Crystal & Symmetry & System & measured & Method & Remark & Volume [Å³/atom] \\
\hline
BaSixGe1−xO3 (x = 0.5) & P2_12_12_1 & random alloy & - & r2SCAN & - & 16.6 \\
Zr3SiO8 & I-42m & - & - & r2SCAN & - & 10.7 \\
Sr2MnO3Cl & P4/nmm & - & volume 15.54 Å³/atom (diffraction) & r2SCAN+U & - & 15.8 \\
Hf2Ge0.75Si0.25 & I4/mcm & random alloy & - & r2SCAN & - & 19.0 \\
(AgxCu1−x)2CdGeS4 (x = 0.125) & Pmn2_1 & random alloy & - & r2SCAN & - & 20.2 \\
RhGeTe3 & R-3 & - & - & r2SCAN+rVV10 & - & 26.8 \\
IrxTi1−xO2 (x = 0.5) & P4_2/mnm & random alloy & - & r2SCAN & Its Ir was calculated without spin, though such an ion may have a moment. In our three tests the state with spin was the lower, so these values may be a wrong state's & 10.6 \\
Rb2TbScTe4 & P2/m & - & - & r2SCAN+rVV10 & - & 35.3 \\
Ca2CrNbO6 & P21/c & - & - & r2SCAN+U & - & 11.5 \\
AgGa(S1−xSex)2 (x = 0.104) & I-42d & random alloy & - & r2SCAN & - & 21.8 \\
In6W0.5Te0.5O12 & R-3 & random alloy & - & r2SCAN & - & 12.3 \\
Zn2GaPN4 & I-4 & - & - & r2SCAN & - & 10.6 \\
Al2Si2O5(OH)4 & Cc & - & volume 9.67 Å³/atom (diffraction) & r2SCAN+rVV10 & - & 9.6 \\
GexSi1−xO2 (x = 0.929) & P4_2/mnm & random alloy & - & r2SCAN & - & 9.2 \\
Co3TeO8 & R-3m & - & - & r2SCAN+U+rVV10 & - & 10.6 \\
ZnTe1−xSex (x = 0.889) & F-43m & random alloy & - & r2SCAN+rVV10 & - & 23.0 \\
Hf3BN2 & Immm & - & - & r2SCAN & - & 12.3 \\
GaGeCl & Cmcm & - & - & r2SCAN+rVV10 & - & 24.1 \\
(BixAu1−x)2Se3 (x = 0.9445) & R-3m & random alloy & - & r2SCAN+rVV10 & The cell didn't keep the structure that is given, since its atoms moved up to 1.3 Å from their sites, so its values are those of a distorted form; Its Au was calculated without spin, though such an ion may have a moment. In our three tests the state with spin was the lower, so these values may be a wrong state's & 28.7 \\
PtSn4 & Ccce & - & volume 23.39 Å³/atom (diffraction) & r2SCAN & - & 23.9 \\
HfCrP & Pnma & - & - & r2SCAN & - & 14.8 \\
ScxV1−xN (x = 0.75) & Fm-3m & random alloy & - & r2SCAN & - & 10.7 \\
(BixFe1−x)2S3 (x = 0.75) & P1 & random alloy & - & r2SCAN+rVV10 & The cell didn't keep the structure that is given, since its atoms moved up to 1.2 Å from their sites, so its values are those of a distorted form & 25.6 \\
CrSiTe3 (chromium silicon telluride) & R-3 & - & - & r2SCAN+rVV10 & - & 27.9 \\
InxGa1−xSe (x = 0.25) & R3m & random alloy & - & r2SCAN+rVV10 & - & 25.8 \\
Gd3Bi0.25Sb0.75O3 & C2/m & random alloy & - & r2SCAN & - & 19.4 \\
VOF3 (vanadium(V) oxyfluoride) & P1 & - & VOF3 (P21/c): volume 13.02 Å³/atom (183 K, diffraction) & r2SCAN+rVV10 & - & 12.1 \\
PdTe1−xSbx (x = 0.75) & P6_3/mmc & random alloy & - & r2SCAN & - & 20.9 \\
AlV4S8 & F-43m & - & - & r2SCAN & - & 17.6 \\
VxTi1−xN (x = 0.5) & Fm-3m & random alloy & - & r2SCAN & - & 9.3 \\
Zr0.5Sc0.5B12 & Fm-3m & random alloy & - & r2SCAN & - & 7.8 \\
V3O5F & Pmn2_1 & - & - & r2SCAN & - & 10.2 \\